Computed values

According to PET-OMAD-S (machine-learned potential), the (110) face of BaMgH₄ [Cmcm] (7.9 Å thick film) has a surface energy of 0.6 J/m2.
According to SCAN+rVV10, the (0001) face of CoNi₂Al₄ [R3̄m] (6.5 Å thick film) has a density of states within about 0.2 eV of the Fermi level of 0.294 states/eV per atom.
At the HSE level, the (100) face of BaZrN₂ [P4/nmm] (10.3 Å thick film) shows a calculated band gap of 2.0 eV. Measurements on bulk BaZrN2 (P4/nmm) find a band gap of 1.97 eV (polycrystal, optical absorption edge).
At the r²SCAN level, the (001) surface of Li2O [P42/mnm] (18.4 Å film) shows an ionization potential of 5.1 eV.
According to SCAN, B₄AlSb₂PAs₂ [Imm2] (remark: doubtful: it includes the strain energy of another functional's geometry) has a formation energy of 0.1 eV/atom.
According to r²SCAN, the Pb_Sb defect in Yb₄Rh₇Sb₆ [Im3̄m] (1/24 substitution) has a lattice constant a of 8.725 Å, a mean distance from the doped site to its 5 nearest neighbours of 2.793 Å and a change in volume per atom of 0.212 %.
According to HSE, ordered Mg₀.₅Zn₀.₅SiSbAs [C2] has a volume of 26 Å³/atom.
According to GGA-PBEsol, the (10-11) surface of 4H-Ag [P63/mmc] (11.4 Å film) has a density of states within about 0.2 eV of the Fermi level of 0.300 states/eV per atom.
According to r2SCAN+rVV10, the P_S defect (3-fold site) in Ag₂Cr₂SiS₆ [C2/m] (1/18 substitution) (remark: not the ground state) has a net spin moment of the cell of 17 μB and a largest spin moment on one atom of 2.845 μB.
According to r²SCAN, the (100) surface of CsBr2 [I4/mmm] (12.2 Å film) has a surface energy of 0.2 J/m2.
At the GGA-PBEsol level, HfNi₇As₂ [I4/mmm] shows a density of states within about 0.4 eV of the Fermi level of 0.483 states/eV per atom.
At the r²SCAN level, the W_Sn defect in Cu₃Sn [P6₃/mmc] (25% W doping) shows a density of states within about 0.4 eV of the Fermi level of 0.398 states/eV per atom.
At the HSE level, the neutral Ga_In defect (site 2 of 3) in ordered In₀.₆Ga₀.₄As₀.₈Sb₀.₂ [Cm] (30-site supercell, all Δμ = 0 relative to the elemental phases) (remark: doubtful: it includes the strain energy of another functional's geometry) shows a formation energy of -0.1 eV.
According to GGA-PBEsol, La₂NbIr₄Ge₃ [P4̄m2] has a density of states within about 0.4 eV of the Fermi level of 0.616 states/eV per atom.
According to SCAN, Sr₄PSbI₂ [P2/m] (remark: doubtful: it includes the strain energy of another functional's geometry) has a formation energy of -1.6 eV/atom.
At the GGA-PBEsol level, SrEuCa₁₂ [R3̄] shows a density of states within about 0.4 eV of the Fermi level of 1.610 states/eV per atom, a spin polarisation near the Fermi level of 16.18 %, a largest spin moment on one atom of 7.135 μB and an energy of mixing from EuCa6 and SrCa6 in the R-3 structure of 2.095 meV/atom.